HSE06 predicts that Ir4Ag2Rh (Cmcm) has a calculated band gap of 0.00 eV. HSE06 predicts that RaPbTeO6 (P312) has a calculated band gap of 3.32 eV. GW (G0W0 from PBEsol) predicts that hexagonal LaH3O3 (P63/m) has a calculated band gap of 5.35 eV. r²SCAN gives LaRu2Sb2(101) (I4/mmm) (4.1 Å film) a calculated band gap of 0.00 eV. r²SCAN gives RhPt(110) (I41/amd) (9.5 Å film) a calculated band gap of 0.00 eV. LDA gives a sheet of CuO2 (R-3m) (4 layers) a calculated band gap of 0.00 eV. HSE06 gives Sc3GaO (P63/mmc) a calculated band gap of 0.00 eV. HISS gives Ag7Au2Cu (Pm) a calculated band gap of 0.00 eV. vdW-DF-C09 gives YRh3P(100) (I4mm) (7.9 Å film) a calculated band gap of 0.00 eV. r²SCAN+SOC predicts that Au3Cu2Ge(110) (P4/mmm) (6.6 Å film) has a calculated band gap of 0.00 eV. In the lab, bulk NbNi2Al (Heusler, Fm-3m) shows a band gap of 0 eV (a metal, no gap). HSE06 gives NbNi2Al(11-20) (P63/mmc) (10.0 Å film) a calculated band gap of 0.00 eV. HSE06 predicts that ZrMnP(010) (Pnma) (5.4 Å film) has a calculated band gap of 0.00 eV. vdW-DF-C09 gives Pt2ZnGa2(100) (P4/mbm) (10.4 Å film) a calculated band gap of 0.00 eV. HSE06 predicts that CaMg2Ir (Cmcm) has a calculated band gap of 0.00 eV. HSE06 predicts that a (100) thin film of InAl2P2As (about 8 Å thick (on the ordered crystal's own axes)) has a calculated band gap of 1.88 eV. PBEsol gives the (110) surface of Ti5S4 (I4/m) (19.7 Å film) a calculated band gap of 0.00 eV. PBEsol predicts that CuCd2GaTeS3 (Cm) has a calculated band gap of 0.49 eV. HSE06+D3(BJ) predicts that an isolated sheet of Zr2TiSnTe8 (P2/m) (1 layer) has a calculated band gap of 0.00 eV. r²SCANh predicts that MgAs2P2 (P21/c) has a calculated band gap of 0.88 eV. HISS gives Na4GaI5(100) (C2/m) (13.1 Å film) a calculated band gap of 3.85 eV. Experiment gives bulk Te (P3221) a band gap of 0.33 eV. r²SCAN predicts that tellurium(0001) (P3121) (6.0 Å film) has a calculated band gap of 0.31 eV. Experiment gives UAs (Fm-3m) a band gap of 0 eV (a metal, no gap). MVS predicts that rock salt uranium arsenide has a calculated band gap of 0.00 eV. r²SCAN+SOC gives the (11-20) surface of Ga3B2NP4 (R3m) (5.2 Å film) (remark: doubtful: the gap is so narrow that the bands may be crossed or inverted) a calculated band gap of 0.09 eV. HSE06 gives Ag4Cu(110) (Pmmm) (9.1 Å film) a calculated band gap of 0.00 eV. HSE06 gives a (11-20) film of ScCu4P2 (about 8 Å thick (on the ordered crystal's own axes), with Co for the outermost Cu) a calculated band gap of 0.00 eV. r²SCAN gives PtPd8As2(110) (C2/m) (7.7 Å film) a calculated band gap of 0.00 eV. r²SCAN+D3(BJ)-ATM gives CaHgO2(11-20) (P63/mmc) (8.9 Å film) a calculated band gap of 2.57 eV. HSE12+SOC gives a (110) thin film of hafnia (about 11 Å thick, with S for the outermost O) (remark: doubtful) a calculated band gap of 0.62 eV. BEEF-vdW gives ordered TaW0.8Mo0.2(110) (P4/mmm) (9.1 Å film) a calculated band gap of 0.00 eV. r²SCAN+SOC predicts that Na2ThAs2(10-11) (P-3m1) (13.7 Å film) has a calculated band gap of 0.31 eV. vdW-DF-C09 gives Ca2Ti3O8 (C2/m) a calculated band gap of 2.88 eV. r²SCAN gives Mg2Rh3Ge2(10-11) (R-3m) (3.6 Å film) a calculated band gap of 0.00 eV.